Computed values

r²SCAN run on Hf2InC MAX phase, at 16 GPa finished: lattice parameter a = 3.214 Å, c-axis lattice parameter = 14.32 Å, crystal density = 12.54 g/cm³, avg. NN distance r_NN = 2.414 Å, shortest Hf nearest-neighbour distance = 2.217 Å, longest Hf–neighbour distance in the first coordination sphere = 2.217 Å [experimental value: Hf2InC (P63/mmc) at ambient pressure: a = 3.31 Å (powder, X-ray diffraction), density = 11.57 g/cm³ (theoretical density from lattice parameters)]
r²SCAN run on Fe6 Ge1 Zn1 (No. 123), (001) plane strained biaxially by -1.6% finished: lattice parameter a = 3.583 Å, c-axis lattice parameter = 7.428 Å, crystal density = 8.240 g/cm³, avg. NN distance r_NN = 2.533 Å, shortest Ge nearest-neighbour distance = 2.533 Å, longest Ge–neighbour distance in the first coordination sphere = 2.579 Å
r²SCAN run on hexagonal Li3P (No. 194), at 6 GPa finished: lattice parameter a = 4.064 Å, crystal density = 1.669 g/cm³, avg. NN distance r_NN = 2.363 Å, shortest P nearest-neighbour distance = 2.346 Å, longest P–neighbour distance in the first coordination sphere = 2.631 Å, volume change = -11.21 % [experimental value: Li3P (Na3As type, P63/mmc) at ambient pressure: a = 4.264, c = 7.579 Å, density = 1.43 g/cm³ (298 K)]
r²SCAN run on K2SrSnS4 (I-42m), -1.5% biaxial strain in the (001) plane finished: lattice parameter a = 7.585 Å, c-axis lattice parameter = 7.345 Å, crystal density = 3.244 g/cm³, avg. NN distance r_NN = 2.665 Å, shortest K nearest-neighbour distance = 3.138 Å, longest K–neighbour distance in the first coordination sphere = 3.792 Å
r²SCAN run on As1 Zr2 (No. 139) finished: lattice parameter a = 3.943 Å, c-axis lattice parameter = 15.22 Å, crystal density = 7.223 g/cm³, avg. NN distance r_NN = 2.784 Å, shortest As nearest-neighbour distance = 2.782 Å, longest As–neighbour distance in the first coordination sphere = 2.880 Å
r²SCAN run on ordered Ba0.5Ca0.5AgAs (No. 12) finished: lattice parameter a = 7.879 Å, unit-cell parameter b = 4.550 Å, c-axis lattice parameter = 8.323 Å, crystal density = 6.044 g/cm³, avg. NN distance r_NN = 2.856 Å, average distance from As to its 3 nearest neighbors = 2.632 Å
r²SCAN run on Ga4 Mn1 (No. 229), (111) plane strained biaxially by -1% finished: lattice parameter a = 5.543 Å, crystal density = 6.511 g/cm³, avg. NN distance r_NN = 2.399 Å, shortest Ga nearest-neighbour distance = 2.392 Å, longest Ga–neighbour distance in the first coordination sphere = 2.423 Å, (111) out-of-plane strain = 0.451 % [experimental value: unstrained Ga4 Mn1 (cubic PtHg4 type, Im-3m): a = 5.596 Å (300 K, powder X-ray diffraction)]
r²SCAN run on A15 Nb3Sn (Pm-3n), -1% uniaxial strain along [111] finished: lattice parameter a = 5.302 Å, crystal density = 8.857 g/cm³, avg. NN distance r_NN = 2.729 Å, shortest Nb nearest-neighbour distance = 2.651 Å, longest Nb–neighbour distance in the first coordination sphere = 3.295 Å, mean ε_trans = 0.436 % [experimental value: unstrained Nb3Sn (Cr3Si type, Pm-3n): a = 5.289 Å (75 at.% Nb); unstrained Nb3Sn (Pm-3n): density = 8.91 g/cm³ (x-ray lattice parameters)]
r²SCAN run on C1 Hf4 N3 (No. 47) finished: lattice parameter a = 3.216 Å, unit-cell parameter b = 4.530 Å, c-axis lattice parameter = 6.437 Å, crystal density = 13.60 g/cm³, avg. NN distance r_NN = 2.256 Å
r²SCAN run on L21 NbRu2Al, +1.5% strain applied along the [111] axis finished: lattice parameter a = 6.168 Å, crystal density = 9.116 g/cm³, avg. NN distance r_NN = 2.659 Å, shortest Al nearest-neighbour distance = 2.659 Å, longest Al–neighbour distance in the first coordination sphere = 2.706 Å, mean ε_trans = -0.411 % [experimental value: unstrained NbRu2Al (Fm-3m): a = 6.15 Å (295 K, powder X-ray diffraction)]
r²SCAN run on Al1 As4 B3 (No. 160), at 4 GPa finished: lattice parameter a = 3.483 Å, c-axis lattice parameter = 34.99 Å, crystal density = 4.867 g/cm³, avg. NN distance r_NN = 2.092 Å, shortest B nearest-neighbour distance = 2.052 Å, longest B–neighbour distance in the first coordination sphere = 2.119 Å
HSE06 run on Al2Ga2SbAs3 (Pmm2) finished: lattice parameter a = 4.106 Å, unit-cell parameter b = 4.107 Å, c-axis lattice parameter = 11.58 Å, crystal density = 4.591 g/cm³, avg. NN distance r_NN = 2.495 Å, shortest Sb nearest-neighbour distance = 2.605 Å